First-principles data

Calculations on a neutral Se vacancy in a sheet of La₂SeSTe₄ (32-atom simulation cell, with respect to the elemental phases) with PBEsol (remark: doubtful) yield a ΔEf of 3.7 eV.
Calculations on a neutral Sc vacancy (site 1 of 5) in monoclinic Sc₇AlN₈ [No. 10] (32 atoms/cell) with PBEsol (remark: doubtful) yield a net spin magnetisation per cell of 0.485 Bohr magnetons and a largest atomic spin magnetic moment of 0.137 Bohr magnetons.
Calculations on an isolated sheet of orthorhombic NaCN₄H₃O [No. 51] (1-layer slab) with HSE06+D3 yield a theoretical direct gap Eg,dir of 5.950 eV.
With r2SCAN, we obtain for Cu3AsTe4 [Pmn21] a near-Fermi-level density of states (DOS, window half-width ≈ 0.4 eV) of 0.402 states/eV per atom.
Calculations on the neutral F interstitial in wurtzstannite Cu₂MnGeSe₄ (32-atom simulation cell, with respect to the elemental phases) with HSE06 (remark: doubtful: it includes the strain energy of another functional's geometry) yield a ΔEf of -1.5 eV.
Calculations on the (100) surface of ZrMoGe [Pnma] (7.0 Å film) with PBEsol yield a surface energy per unit area of 2.9 J/m^2.
With r2SCAN, we obtain for the (11-20) facet of hexagonal Zr₄InSiC₂ [No. 187] (5.0 Å slab) a surface energy per unit area of 2.0 J/m^2.
Calculations on trigonal TiSi₃C₄ [No. 156] with HISS yield a theoretical maximum gap around the Fermi energy of 1.868 eV and a theoretical E_LUMO − E_HOMO of 1.868 eV.
With r2SCAN, we obtain for the (11-20) surface of IrRhCoNi [R3m] (3.9 Å film) (remark: doubtful) a surface energy per unit area of 2.5 J/m^2.
With TPSS, we obtain for tetragonal Fe₅Co₄Ni [No. 83] a magnetization M of 2.1 μB/atom. Measurements on Fe5Co4Ni (alloy, Im-3m) find a saturation moment per atom of 2.126 μB (300 K, VSM saturation at room temperature).
With PBEsol+SOC, we obtain for Mo-site Y in 2H-molybdenum diselenide (1 in every 8 substituted) (remark: doubtful: the moment doesn't fit the electron count, so bands are partly filled on this k-mesh) a net spin magnetisation per cell of 2.057 Bohr magnetons, a largest atomic spin magnetic moment of 0.410 Bohr magnetons and a maximum absolute local orbital moment of 0.027 Bohr magnetons.
Calculations on a neutral In vacancy (5-fold site) in a sheet of In₂SSeTe (35-atom simulation cell, with respect to the elemental phases) with LDA (remark: doubtful: it includes the strain energy of another functional's geometry) yield a ΔEf of 1.1 eV.
Calculations on the (11-20) facet of rhombohedral MnHgTe₂ [No. 166] (7.6 Å slab) with r2SCAN yield a magnetization M of 0.9 μB/atom.
Calculations on CaCd3O2S2 [Pmm2] with r2SCAN yield an orientationally averaged effective hole mass (harmonic average) of 0.774 mₑ.
Calculations on the (001) facet of orthorhombic FeCo₃Ge [No. 63] (7.9 Å slab) with PBEsol yield a near-Fermi-level density of states (DOS, window half-width ≈ 0.2 eV) of 0.835 states/eV per atom, a spin polarization around the Fermi energy of -52.48 % and a largest atomic spin magnetic moment of 2.894 Bohr magnetons.
Calculations on tetragonal Rb₂Hg₂SnI₄ [No. 139] with MACE-MPA-0 (machine-learned potential) yield a formation energy per atom of -0.9 eV/atom.
With r2SCAN, we obtain for Co substituting for Pt (next to 3 In and 9 Pt) in Pt5In [P-62m] (6.67% Co) a lattice parameter a of 4.852 Å, a length of lattice vector c of 4.661 Å, an average distance from the impurity site to the 12 nearest atoms of 2.777 Å and an atomic volume change ΔΩ/Ω0 of -0.905 %.
Calculations on trigonal Cu₂FeAlO₄ [No. 164] with PBEsol (remark: doubtful; without LO-TO splitting) yield a highest-frequency Γ mode without LO–TO splitting of 775 1/cm.
With r2SCAN, we obtain for tetragonal Sc₅Ru₄Ga [No. 123] a formation energy per atom of -0.7 eV/atom.
With PBEsol, we obtain for Sr-site La in tetragonal SrFeB [No. 129] (1 in every 8 substituted) a near-Fermi-level density of states (DOS, window half-width ≈ 0.4 eV) of 0.830 states/eV per atom, a spin polarization around the Fermi energy of -30.77 %, a net spin magnetisation per cell of 6.105 Bohr magnetons and a largest atomic spin magnetic moment of 0.808 Bohr magnetons.
Calculations on a neutral Se vacancy (site 2 of 4) in monoclinic Cd₄ZnSe₄Te [No. 8] (30 atoms/cell) with HLE17 yield a theoretical maximum gap around the Fermi energy of 1.637 eV and a theoretical E_LUMO − E_HOMO of 1.637 eV.
With HSE06, we obtain for the (0001) surface of Ir3Rh [P63/mmc] (4.4 Å film) an E_vac − EF of 5.6 eV.
Calculations on the (001) facet of orthorhombic Pt₆Cu₅As [No. 71] (17.6 Å slab) with HSE06 (remark: doubtful: it includes the strain energy of another functional's geometry) yield a surface energy per unit area of 1.9 J/m^2.
With vdW-DF3-opt2, we obtain for the (100) facet of orthorhombic GaAlBAs₃ [No. 44] (3.8 Å slab) a theoretical band-gap energy of 1.3 eV.